## AgCuS (space group No. 63)
PET-OMat-S (machine-learned potential) results
remark: without LO-TO splitting
highest zone-center phonon: 303 cm-1

## YBaCuRuO5 (space group No. 99), (001) in-plane biaxial strain of +1.6%
DFT (PBEsol) results
lattice constant a: 3.963 Å
lattice constant c: 7.341 Å
density: 6.780 g/cm³
mean distance to the nearest neighbour: 2.114 Å
shortest distance from Y to its first shell of neighbours: 2.355 Å
longest distance from Y to its first shell of neighbours: 2.493 Å

## FeRuVO6 (space group No. 102)
PBE+U results
lattice constant a: 4.579 Å
lattice constant c: 9.113 Å

## SnTe2 (space group P63mc)
r²SCAN+D3(BJ) results
density of states within about 0.2 eV of the Fermi level: 0.318 states/eV per atom

## CaCoO3 (space group Pm-3m)
DFT (PBEsol) results
remark: doubtful
magnetic moment: 0.5 μB/atom

## KSrCO3F (space group No. 187), uniaxial [0001] strain of +1.5%
PBE+D3(BJ)-ATM results
static dielectric constant: 10

## GeY2S4 (space group No. 119)
PET-OMat-S (machine-learned potential) results
formation energy: -1.5 eV/atom

## In2SbAlAs4 (space group No. 156)
PET-OMat-S (machine-learned potential) results
remark: without LO-TO splitting
highest zone-center phonon: 299 cm-1

## ZrSnS4 (space group No. 10)
r²SCAN+rVV10 results
density: 4.042 g/cm³
mean distance to the nearest neighbour: 2.556 Å
lattice constant a: 5.922 Å
lattice constant b: 3.656 Å
lattice constant c: 6.419 Å
β of the conventional cell: 91.56 °

## cubic AlSb
PET-OMAD-S (machine-learned potential) results
bulk modulus: 48 GPa
measured: bulk modulus = 58.1 GPa

## InAl5P6 (space group No. 25)
GFN1-xTB (tight binding) results
remark: without LO-TO splitting
highest zone-center phonon: 400 cm-1

## NbWO5 (space group Amm2)
DFT (PBE) results
density of states within about 0.2 eV of the Fermi level: 0.464 states/eV per atom

## Mg2PtCd (space group No. 194)
PET-OMAD-S (machine-learned potential) results
formation energy: -0.4 eV/atom

## LaBi2FeO6 (space group No. 146)
PET-OMat-S (machine-learned potential) results
volume: 15 Å³/atom

## GaB3N3P (space group No. 25), external pressure of 4 GPa
GFN1-xTB (tight binding) results
electron effective mass: 0.59 m_e

## Heusler MnPd2Sb (space group Fm-3m)
DFT (PBEsol) results
density of states within about 0.2 eV of the Fermi level: 0.431 states/eV per atom
mean Fermi velocity: 5.382 10⁵ m/s
spin polarisation near the Fermi level: -15.41 %
largest spin moment on one atom: 3.929 μB
measured: ordered moment = 4.4 μB (for Mn, magnetic and neutron diffraction study)

## AlTaO4 (space group No. 12), uniaxial [010] strain of -2.25%
DFT (r2SCAN) results
longest distance from Ta to its first shell of neighbours: 2.288 Å
mean transverse strain: 0.611 %

## Ga4AlP2As3 (space group R3m)
GFN1-xTB (tight binding) results
volume: 23 Å³/atom

## PdIrGe (space group No. 194), external pressure of 4 GPa
DFT (PBEsol) results
volume: 14 Å³/atom

## KNaZn2F6 (space group Fm-3m), at 12 GPa
DFT (PBE) results
lowest optical phonon at the zone centre (negative if imaginary): -140.0 cm⁻¹

## D022 VPd3
DFT (PBE) results
remark: not the ground state
density of states within about 0.2 eV of the Fermi level: 0.853 states/eV per atom
mean Fermi velocity: 2.851 10⁵ m/s
spin polarisation near the Fermi level: 34.75 %
largest spin moment on one atom: 0.625 μB
Drude plasma energy (mean over directions): 4.060 eV
Drude plasma energy (in the basal plane): 4.306 eV

## tetragonal perovskite BaTiO3
DFT (PBE) results
energy relative to the Pm-3m structure: -11.77 meV/atom

## ordered Sn0.5Ge0.5Se0.5Te0.5 (space group No. 160)
DFT (LDA) results
calculated band gap: 0.4 eV

## Zr3TiO8 (space group I-42m)
DFT (PBEsol) results
remark: doubtful
electron effective mass: 1.46 m_e

## ordered MgSn0.25Ge0.25Si0.5O3 (space group No. 1), (100) in-plane biaxial strain of +2%
hybrid DFT (HSE06) results
calculated smallest direct gap: 4.633 eV

## Cu4Ag2GaSn (space group Amm2)
r²SCAN+rVV10 results
density of states within about 0.2 eV of the Fermi level: 0.253 states/eV per atom

## ordered In0.5Al0.5P0.5As0.5 (space group No. 160)
GFN1-xTB (tight binding) results
volume: 24 Å³/atom

## PbSnSTe (space group Pmm2), -0.5% biaxial strain in the (001) plane
SevenNet-l3i5 (machine-learned potential) results
volume: 32 Å³/atom

## HgZnAl6 (space group P4/mmm), +2.4% biaxial strain in the (110) plane
PET-OMat-S (machine-learned potential) results
energy relative to the unstrained cell: 2.944 meV/atom
mean in-plane stress, positive in tension: 1.181 GPa

## lonsdaleite (C) (space group P63/mmc), +1.6% biaxial strain in the (0001) plane, other dimensions held
non-SCC DFTB (tight binding) results
calculated smallest direct gap: 7.068 eV
measured: unstrained C (diamond, Fd-3m): smallest direct gap = 7.02 eV (single crystal, 295 K, type IIb, optical)

## ordered ZrSe0.5S0.5 (space group No. 44)
DFT (LDA) results
density of states within about 0.2 eV of the Fermi level: 0.105 states/eV per atom

## TiW (space group No. 65), uniaxial [010] strain of -1.5%
DFT (PBE) results
remark: without LO-TO splitting
highest zone-center phonon: 232 cm-1